| compound | symmetry | system | lab value | functional | remark | result |
|---|---|---|---|---|---|---|
| SnTe | No. 194 | started as NiAs type | SnTe (rock salt, Fm-3m): Debye temperature = 150 K (300 K) | PET-OMAD-S (machine-learned potential) | - | Debye temperature derived from elastic moduli 144.2 K |
| wurtzite CdTe | - | - | CdTe (F-43m): volume = 34.01 Å³/atom (diffraction) | DFT (LDA) | - | volume 33.6 Å^3/atom |
| SrZn₂Sb₂ | No. 164 | +3% uniaxial strain along [11-20] | - | WC | doubtful | mean density of states in a window of roughly ±0.2 eV centred on EF 0.057 states/eV per atom |
| SnSi3C4 | Pmm2 | - | - | PBE0 | - | computed Eg 2.41 eV |